Computed values

Cu12AlZnBi2 (P-6m2), -0.8% uniaxial strain along [11-20] by PBEsol => density of states N(E) averaged over approximately E_F ± 0.4 eV 0.316 states/eV per atom, E_strained − E_unstrained 0.135 meV per atom, uniaxial stress (tension positive) -0.517 GPa
Fe3Pt2Co3 (P-4m2) by PBE => density of states N(E) averaged over approximately E_F ± 0.2 eV 0.978 states/eV per atom, spin polarization near the Fermi level -60.75 %, maximum spin magnetic moment on a single atom 2.794 Bohr magnetons
ordered WS0.75Se1.25 (Pm), +2.4% [010]/[001] shear strain by r²SCAN+rVV10 => calculated bandgap 0.91 eV
PdSi (F-43m) by LDA => density of states N(E) averaged over approximately E_F ± 0.2 eV 0.426 states/eV per atom, mean Fermi velocity ⟨v_F⟩ 9.930 10⁵ m/s, energy difference ΔE with respect to the P213 phase 428.9 meV per atom
Ti2CO2 (I-4m2) by B3LYP => calculated direct gap E_g,dir 2.465 eV
ordered Sn0.25Si0.75 (Fmm2) by PBEsol (remark: without LO-TO splitting) => ω_max(Γ) 468 cm⁻¹
ordered In0.75Al0.25Sb0.5As0.5 (C2) by PET-OMAD-S (machine-learned potential) (remark: without LO-TO splitting) => ω_max(Γ) 325 cm⁻¹
Ga5AlP6 (Cm) by HSE06@PBE => calculated bandgap 2.23 eV
CdZnSeTe (R3m), +0.8% biaxial strain in the (0001) plane by HSE06@PBE => calculated bandgap 1.37 eV
MgP2O6 (P4_2/mnm) by PBEsol (remark: doubtful) => formation energy per atom -2.10 eV/atom
L11 CoPt (R-3m), spins ferromagnetic by PBE => magnetic moment per atom 1.05 μ_B/atom [experiment: CoPt (P4/mmm): saturation moment per atom = 1.2 μB (magnetization)]
W2IrNi (Pmmm) by PBE => polycrystalline Poisson's ratio ν (Hill average) 0.305, isotropic aggregate V_P 5.162 km s⁻¹, speed of sound (shear waves, polycrystal) 2.733 km s⁻¹, elastic-constant Debye temperature T_D 373.9 K
ReTcB4 (C2/m) by MACE-MPA-0 (machine-learned potential) (remark: without LO-TO splitting) => ω_max(Γ) 662 cm⁻¹
PbSiGe2 (P3m1) by r²SCAN+rVV10 => density of states N(E) averaged over approximately E_F ± 0.2 eV 0.156 states/eV per atom
MgGeZn2O4 (P3m1) by r2SCAN (remark: doubtful: it includes the strain energy of another functional's geometry) => formation energy per atom -1.68 eV/atom
Mn2FeNi (P4/mmm) by optB88-vdW => magnetic moment per atom 1.90 μ_B/atom
ordered In0.5Ga0.5AlSe3 (R3), [11-20] axis strained by +2%, remaining dimensions unchanged by PBEsol => mean distance to the closest neighbouring atom 2.560 Å, minimum first-shell distance around Se 2.538 Å, maximum first-shell bond length around selenium 2.852 Å
SnO (Pmn21), +1.8% shear strain between [001] and [100] by PET-MAD-S 1.6+D3(BJ) (machine-learned potential) => E_strained − E_unstrained 0.464 meV per atom, shear stress component 0.457 GPa
Sr3NbTi2O9 (P4/mmm), -3% (001) biaxial strain by MACE-MPA-0 (machine-learned potential) => atomic volume 12.3 Å³ per atom
GeSiSb2O (Cc) by PBEsol => lattice parameter along the a axis 11.30 Å, length of lattice vector b 6.519 Å, length of lattice vector c 6.440 Å, ρ 5.042 g/cm³, mean distance to the closest neighbouring atom 2.082 Å, conventional unit-cell parameter β 90.78 deg
Sr2TiGeO6 (Fm-3m) by r2SCAN => calculated direct gap E_g,dir 3.167 eV
zinc blende CdS (F-43m) by r2SCAN => ρ 4.740 g/cm³, mean distance to the closest neighbouring atom 2.543 Å, lattice parameter along the a axis 5.872 Å, average of the 4 shortest interatomic distances from the S site 2.543 Å [experiment: density = 4.82 g/cm³ (cubic), a = 5.82 Å (zincblende, 300 K)]
Ga5AlN6 (R3) by GFN1-xTB (tight binding) => single-crystal elastic constant C44 41.65 GPa, polycrystalline Poisson's ratio ν (Hill average) 0.274, Vickers hardness H_V from an empirical formula 7.852 GPa, isotropic aggregate V_P 5.806 km s⁻¹, speed of sound (shear waves, polycrystal) 3.241 km s⁻¹, elastic-constant Debye temperature T_D 458.7 K
B3PAs2 (Imm2), +0.8% biaxial strain in the (100) plane by r2SCAN => lowest zone-center optical phonon frequency (negative if imaginary) 190.3 cm⁻¹